Computed values

hafnium zirconate (HfZrO4) (P2/c) | PBEsol | volume: 14 Å³/atom
MoGe2 (Pnma) | PBEsol | volume: 15 Å³/atom [experiment: volume 15.65 Å³/atom (diffraction)]
PtAl (R-3m) | MEAM (force field) | volume: 15 Å³/atom
SnPb2Ge3 (I-4m2) | TPSS | volume: 32 Å³/atom
Si8C3Ge5 (Pm), at p = 8 GPa | r2SCAN | volume: 16 Å³/atom
GeSiO4 (C2221) | PBEsol | volume: 14 Å³/atom
SnGeSi (P3m1), uniaxial strain ε = +1.2% along [0001] | r2SCAN | volume: 26 Å³/atom
rutile vanadium(IV) oxide | SevenNet-0 (machine-learned potential) (remark: doubtful: it relaxed to a cell whose proportions differ from the given one's by over 8%) | volume: 10 Å³/atom [experiment: volume 9.77 Å³/atom (diffraction)]
TiMo2SnS8 (C2/m), uniaxial strain ε = +1.5% along [100] | MACE-MPA-0 (machine-learned potential) | volume: 21 Å³/atom
RhIr2 (P-3m1) | MACE-MPA-0 (machine-learned potential) | volume: 14 Å³/atom
beta-quartz silicon(IV) oxide | SevenNet-0+D3(BJ) (machine-learned potential) | volume: 14 Å³/atom [experiment: volume 13.23 Å³/atom (diffraction)]
Zn4Te2SSe (C2), Amm2 ordering | AM05 | volume: 24 Å³/atom
LiYFe (Pnma) | PBE | volume: 20 Å³/atom
TiCoNi2Al2 (Amm2) | PET-OMat-S (machine-learned potential) | volume: 13 Å³/atom
EuCaMn4P4 (P2/m), (001)-plane biaxial strain: -1.6% | PBE | volume: 17 Å³/atom
NbCrN2 (Pmm2), +2.4% uniaxial strain along [001] | PBE | volume: 10 Å³/atom
ZrFe4Al8 (I4/mmm), alternating spin-up and spin-down (101) planes | PBEsol | volume: 14 Å³/atom
Bi3Te2Se (P3m1), -1.5% uniaxial strain along [1-100] | PBE+D3(BJ) | volume: 32 Å³/atom
Ti2AgCu3 (P3m1) | r2SCAN | volume: 14 Å³/atom
GeTeO4 (Cmmm) | PBE | volume: 12 Å³/atom
Sn (P63/mmc) | GFN1-xTB (tight binding) | volume: 34 Å³/atom [experiment: Sn (I41/amd): volume 27.05 Å³/atom (diffraction)]
Sc2In2YN5 (Imm2) | SevenNet-0 (machine-learned potential) | volume: 13 Å³/atom
K2FBr (Amm2), at p = 8 GPa | PBEsol | volume: 22 Å³/atom
TaW3S2Se6 (Pm) | PBE+D3(BJ) | volume: 19 Å³/atom
HfTi3Si3Ge (Pm) | MACE-MPA-0 (machine-learned potential) | volume: 16 Å³/atom
Mn2CoCuGe2 (P-6m2) | PBEsol | volume: 12 Å³/atom
ZrWSi2 (Pmmm) | MACE-MPA-0 (machine-learned potential) | volume: 16 Å³/atom
SrCa3F8 (Pm-3m), uniaxial strain ε = +3% along [111] | MACE-MPA-0 (machine-learned potential) | volume: 15 Å³/atom
CuPt-ordered Ga2AsSb | PBE (remark: doubtful) | volume: 27 Å³/atom
GaBNP (P3m1) | LDA | volume: 12 Å³/atom
TaW4 (C2/m), (001)-plane biaxial strain: -1.2% | EAM (force field) | volume: 16 Å³/atom
Ga2SeS (P3m1), uniaxial strain ε = +1% along [11-20] | PET-OMat-S+D3(BJ) (machine-learned potential) | volume: 23 Å³/atom